- trigonal strontium astatide (P3̄m1, no. 164): PET-MAD-S 1.6+D3(BJ) (machine-learned potential) volume 46.5 Å³ per atom
- cubic V₃Al (Pm3̄n, no. 223): PET-OMat-S (machine-learned potential) formation energy -0.14 eV per atom
- monoclinic Y₁₀BC (P2/m, no. 10), 1/1 superlattice: r²SCAN-L (remark: doubtful: it includes the strain energy of another functional's geometry) formation energy -0.08 eV per atom
- rhombohedral Li₂ReS₃ (R3̄c, no. 167): PBEsol volume 14.3 Å³ per atom
- tetragonal Pt₂AuZn (P4/mmm, no. 123): PBEsol elastic constant C33 264.0 GPa, elastic constant C44 82.89 GPa, highest zone-centre vibration of the computed cell 188.3 cm⁻¹, Poisson's ratio (Hill average) 0.371, longitudinal speed of sound in a polycrystal 4.056 km/s, transverse speed of sound in a polycrystal 1.838 km/s
- Po2Bi2S, sheet, two layers, parallel, Po over Po: r²SCAN+D4 binding energy of the two layers 0.174 J/m²
- tetragonal Fe₄Ti₂SiGe (P4/mmm, no. 123), 3/3 superlattice: PBEsol volume 11.4 Å³ per atom
- rhombohedral KNbO3 (R3m): PET-OMAD-S (machine-learned potential) volume 12.9 Å³ per atom [measured: KNbO3 (P4mm): volume 12.98 Å³/atom (diffraction)]
- tetragonal ZrRu₂SiGe (P4/mmm, no. 123), 1/1 superlattice: PET-OMAD-S (machine-learned potential) volume 15.8 Å³ per atom
- tetragonal OsMnSn₄ (I422, no. 97): PBEsol density 10.37 g/cm³, mean distance to the nearest neighbour 2.769 Å, lattice constant a 6.537 Å, lattice constant c 5.399 Å, mean distance from Mn to its 10 nearest neighbours 2.783 Å
- orthorhombic Pb₃SnS₄ (Pmm2, no. 25): WC volume 25.7 Å³ per atom
- rhombohedral Sc₄Te₂SeS (R3m, no. 160), 1/1 superlattice: r2SCAN volume 22.0 Å³ per atom
- BaSrFeRuO6 (R-3m), 2 + 2 superlattice: OFR2 density of states within about 0.4 eV of the Fermi level 0.451 states/eV per atom, spin polarisation near the Fermi level 52.07 %, largest spin moment on one atom 3.835 μB
- monoclinic LaCN₂Cl (P2₁/m, no. 11): r2SCAN formation energy -1.52 eV per atom
- NiGe2 (Fm-3m): PBEsol highest zone-centre vibration of the computed cell 208.4 cm⁻¹, Poisson's ratio (Hill average) 0.371, longitudinal speed of sound in a polycrystal 4.792 km/s, transverse speed of sound in a polycrystal 2.169 km/s, elastic Debye temperature 294.2 K
- orthorhombic WAs (Pnma, no. 62): HSE06 density of states within about 0.4 eV of the Fermi level 0.344 states/eV per atom